Calculated properties

BiSeI (space group Pnma)
functional: r²SCAN
lattice parameter a: 8.956 angstrom
unit-cell edge length c: 11.050 angstrom
lab value: a = 8.697, b = 4.221, c = 10.574 Å (293 K, diffraction, on the paper's own axes)

EuF2 (space group Fm-3m)
functional: HSEsol
remark: of the electrons alone, at long wavelengths
refractive index: 1.58
birefringence magnitude: 0.000
lab value: refractive index 1.555 (fluorite)

CdP4 (space group P21/c)
functional: LAK
calculated energy band gap: 1.09 eV
lab value: band gap 1.0 eV (monoclinic)

Ta (space group Im-3m)
functional: optB88-vdW
net spin moment: 0.00 μ_B/atom

bixbyite In2O3
functional: LDA
bulk modulus B: 174 GPa
lab value: bulk modulus 184 GPa (powder, synchrotron XRD in diamond anvil cell at room temperature)

chalcopyrite GaLiTe2
functional: revPBE
ΔEf: -0.65 eV/atom

C (space group Fd-3m)
functional: PBEsol
polycrystalline shear modulus G: 527 GPa
Young's modulus (isotropic average): 1138 GPa
effective isotropic Poisson ratio: 0.0789
elastic stiffness c11: 1071 GPa
elastic stiffness c12: 140 GPa
elastic stiffness c13: 140 GPa
lab value: shear modulus 530.6 GPa (diamond, 300 K), Young's modulus 1141 GPa (diamond), Poisson's ratio 0.07 (diamond, 298 K), C11 1076.4 GPa (cubic, 298 K), C12 124 GPa (cubic, single crystal)

KAg2SbS3 (space group P-1)
functional: B3LYP
calculated direct gap Eg^dir: 3.12 eV

lacunar spinel V4AlS8 (space group F-43m)
functional: PBEsol
lattice parameter a: 9.507 angstrom
lab value: a = 9.656 Å (X-ray powder diffraction)

NaCl-type BaO
functional: HSEsol
ΔEf: -2.64 eV/atom
lab value: formation enthalpy -556.6 kJ/mol, or -2.884 eV/atom (rock-salt, 298 K)

strontiofluorite (SrF2)
functional: BLYP
polycrystalline shear modulus G: 30.9 GPa
Young's modulus (isotropic average): 79.6 GPa
effective isotropic Poisson ratio: 0.287
elastic stiffness c11: 113 GPa
elastic stiffness c12: 37.2 GPa
elastic stiffness c13: 37.2 GPa
lab value: shear modulus 35 GPa (298 K, ultrasonic pulse superposition), Young's modulus 88 GPa (298 K), Poisson's ratio 0.29 (cubic, 293 K, polycrystal average from single-crystal data), C11 125 GPa (single crystal, 298 K, adiabatic), C12 43.05 GPa (fluorite, single crystal, 300 K, ultrasonic)

zircon-type VHoO4
functional: r²SCAN
polycrystalline shear modulus G: 56.1 GPa
Young's modulus (isotropic average): 149 GPa
effective isotropic Poisson ratio: 0.331
elastic stiffness c11: 270 GPa
elastic stiffness c12: 52.8 GPa
elastic stiffness c13: 92.1 GPa
lab value: C11 246.4 GPa

LuPrSe3 (space group Cmcm)
functional: B3LYP
remark: 4f levels left out
calculated direct gap Eg^dir: 2.17 eV

cubic Zr3N4
functional: r²SCAN+D4
lattice parameter a: 6.757 angstrom
lab value: a = 6.74 Å (diffraction)

AlTa4C3 MAX phase
functional: r²SCAN-L
ΔEf: -0.52 eV/atom

YAg (space group Pm-3m)
functional: r²SCAN
lattice parameter a: 3.625 angstrom
lab value: a = 3.619 Å (300 K)

B2 AlNi (space group Pm-3m)
functional: r²SCAN+D3
polycrystalline shear modulus G: 89.5 GPa
Young's modulus (isotropic average): 231 GPa
effective isotropic Poisson ratio: 0.291
elastic stiffness c11: 243 GPa
elastic stiffness c12: 154 GPa
elastic stiffness c13: 154 GPa
lab value: shear modulus 71.5 GPa (polycrystal, 295 K), Young's modulus 206 GPa (B2), Poisson's ratio 0.307, C11 212 GPa (B2, single crystal, 298 K), C12 143 GPa (B2, single crystal, 298 K)

chalcopyrite ZnSiAs2
functional: r²SCAN
high-frequency relative permittivity: 10.9
lab value: electronic permittivity 10.308 (in the basal plane)

Cr23C6 (space group Fm-3m)
functional: r²SCAN+rVV10
ΔEf: 0.07 eV/atom
lab value: formation enthalpy -87.2 kcal/mol (298 K)

La2MgTiO6 (space group P21/c)
functional: PBE+D3
V/N: 12.2 Å^3/atom
lab value: volume 12.10 Å³/atom (diffraction)

kesterite ZnCu2GeSe4
functional: r²SCAN+D3
calculated direct gap Eg^dir: 0.37 eV
lab value: band gap 1.38 eV (powder, diffuse reflectance)

OsGe2 (space group C2/m)
functional: PBE
ΔEf: -0.07 eV/atom

K2Si2O5 (space group Cc)
functional: revPBE+D3
ΔEf: -2.51 eV/atom
lab value: formation enthalpy -2508.7 kJ/mol (monoclinic, 298 K)

rock-salt SrTe (space group Fm-3m)
functional: BEEF-vdW
V/N: 38.8 Å^3/atom